Crystal & Symmetry & System & Theory & Remark & Result & measured \\
\hline
tin silicide (SnSi11) & P-4m2, #115 & - & GFN1-xTB (tight binding) & - & elastic constant C33 124.9 GPa; elastic constant C44 48.39 GPa; Poisson's ratio (Hill average) 0.284; Vickers hardness (empirical estimate) 6.233 GPa; longitudinal speed of sound in a polycrystal 7.243 km/s; transverse speed of sound in a polycrystal 3.978 km/s & - \\
tetragonal GeS2 & I-42d, #122 & -0.5% biaxial strain in the (110) plane & DFT-LDA & - & volume 21.6 Å³ per atom & unstrained GeS2 (I-42d): volume 22.88 Å³/atom (diffraction) \\
palladium nickel germanide (Pd3NiGe4) & Pm, #6 & - & GGA-PBE & - & density of states within about 0.2 eV of the Fermi level 0.315 states/eV per atom & - \\
Sn2Ge3SiN8 & Cm & -2.4% uniaxial strain along [001] & HSE06@PBE & - & computed band gap 2.47 eV & - \\
MoS3SeW & P3m1, #156 & - & GFN1-xTB (tight binding) & doubtful: it relaxed to a cell whose proportions differ from the given one's by over 8% & volume 17.7 Å³ per atom & - \\
GeO6Ti2Zn & R3, #146 & -3% biaxial strain in the (0001) plane & GGA-PBEsol & - & electron effective mass 1.47 electron masses & - \\
Zr3Sc5Si8 & C2 & - & vdW-DF-cx & - & density of states within about 0.4 eV of the Fermi level 0.487 states/eV per atom & - \\
intermetallic EuNaInHg & P4/nmm, #129 & - & PET-OMat-S (machine-learned potential) & - & volume 28.2 Å³ per atom & - \\
HgSbSe2 & P3m1, #156 & - & revTPSS & - & density of states within about 0.2 eV of the Fermi level 0.627 states/eV per atom; mean Fermi velocity 2.593 10⁵ m/s & - \\
ScAlPAs & Cc & - & PET-OMat-S (machine-learned potential) & - & lowest optical phonon at the zone centre (negative if imaginary) 84.79 cm⁻¹ & - \\
ordered Ga0.5In0.5N & R-3m, #166 & - & GGA-PBEsol & - & volume 11.0 Å³ per atom & - \\
titanium molybdenum carbide (Ti4MoC5) & R-3m, #166 & - & GFN1-xTB (tight binding) & - & shear modulus (Hill average) 128.0 GPa; Young's modulus (Hill average) 325.0 GPa; elastic constant C11 415.5 GPa; elastic constant C12 151.6 GPa; elastic constant C13 152.3 GPa; elastic constant C33 372.8 GPa & - \\
intermetallic PdPt3 & Fm-3m, #225 & - & GGA-PBE & - & computed band gap 0.00 eV & - \\
ordered W0.25Mo0.75S2 & Imm2, #44 & +1.6% biaxial strain in the (010) plane, other dimensions held & GFN1-xTB (tight binding) & doubtful: it relaxed to a cell whose proportions differ from the given one's by over 8% & electron effective mass 0.79 electron masses & - \\
indium aluminum arsenide (In6AlAs7) & Cm, #8 & - & MACE-MPA-0 (machine-learned potential) & without LO-TO splitting & highest zone-center phonon 328 cm⁻¹ & - \\
hafnium tantalum niobium nitride (HfTaNb2N4) & P2/m, #10 & at 5 GPa & PET-OMat-S (machine-learned potential) & - & volume 11.0 Å³ per atom & - \\